DFT results

## indium mononitride
TASK results
computed Eg (direct): 0.498 eV
experiment: band gap = 0.71 eV (10 K)

## SnHfPb2O6 in I4mm, #107
SCAN results
computed Eg (direct): 3.050 eV

## SnZrBa2O6 in P4/mmm, #123
GGA-PBEsol results
computed Eg (direct): 2.547 eV
experiment: BaZr0.5Sn0.5O3 (alloy, Pm-3m): band gap = 4.2 eV (UV-vis diffuse reflectance at room temperature)

## ZrLi8O6 in R-3, #148, +1.8% shear strain between [11-20] and [1-100]
optB88-vdW results
computed Eg (direct): 5.266 eV

## ordered Sn0.25Ge0.75S0.25Se0.75 in Pm, #6, +2.4% uniaxial strain along [010]
rSCAN results
computed Eg (direct): 0.949 eV

## luzonite Ga3AlAs4 in P-43m, -1.2% biaxial strain in the (001) plane
HSE06+D3(BJ)-ATM results
computed Eg (direct): 1.696 eV
experiment: Ga0.75Al0.25As (alloy, F-43m): band gap = 1.81 eV (film, 300 K, direct, reflectivity)

## ordered W0.5Mo0.5Se1.5Te0.5 in P3m1, #156
HSE06@PBE results
computed Eg (direct): 1.264 eV

## rock-salt rubidium bromide in Fm-3m, #225, +2% biaxial strain in the (001) plane
r2SCAN meta-GGA results
computed Eg (direct): 4.737 eV
experiment: unstrained RbBr (Fm-3m): optical gap = 6.6 eV (lowest absorption peak)

## InAl5N6 in P31m, #157, -3% biaxial strain in the (0001) plane
PBEsol+D3(BJ) results
computed Eg (direct): 3.163 eV

## WMoS2Se2 in P-6m2, +2% biaxial strain in the (0001) plane
GLLB-SC results
computed Eg (direct): 0.490 eV
experiment: WMoS2Se2 (alloy, P63/mmc): optical gap = 1.74 eV (nanostructure, UV-Vis absorbance)

## Ta2LuLaO8 in C2, #5, -3.6% biaxial strain in the (100) plane
HSE06@PBE results
computed Eg (direct): 5.872 eV

## lanthanum indium oxide in R-3c, #167, +2% uniaxial strain along [0001], other dimensions held
GGA-PBEsol results
computed Eg (direct): 2.894 eV

## ordered InGa0.5Al0.5O3 in P-6m2, #187
GGA-PBE results
computed Eg (direct): 1.917 eV

## ordered Mg0.5Zn0.5Te in P-4m2, #115, +3% biaxial strain in the (001) plane, other dimensions held
GGA-PBE results
computed Eg (direct): 1.246 eV

## ordered SnS0.75Se1.25 in Cm, #8, -4.5% biaxial strain in the (010) plane, other dimensions held
rev-vdW-DF2 results
computed Eg (direct): 0.296 eV

## T2-Al2MgC2
revPBE+D3(BJ) results
computed Eg (direct): 2.974 eV

## ordered Cd0.5Zn0.5Te0.5Se0.5 in R3m, #160
GLLB-SC results
computed Eg (direct): 1.478 eV

## ordered Ca0.5Sr0.5TiO3 in P4mm, #99
PW91 results
computed Eg (direct): 2.455 eV

## Ba2LaSbO6 in R-3
PBE0@PBE results
computed Eg (direct): 6.427 eV

## Zr3Si5C8 in P-4, #81, +1.5% biaxial strain in the (100) plane, other dimensions held
HSE06@PBE results
computed Eg (direct): 1.201 eV

## Zn2MgTe3 in Pmm2, #25
GGA-PBEsol results
computed Eg (direct): 1.245 eV

## ordered Hf0.5Ti0.5O2 in Pmmn, #59, at 20 GPa
r2SCAN meta-GGA results
computed Eg (direct): 2.702 eV

## Ga3ScCu4O8 in P-3m1, #164
PBE+U results
computed Eg (direct): 2.179 eV

## ordered LiTa0.5Nb0.5O3 in C2, #5, -0.75% biaxial strain in the (001) plane
r2SCAN meta-GGA results
computed Eg (direct): 4.306 eV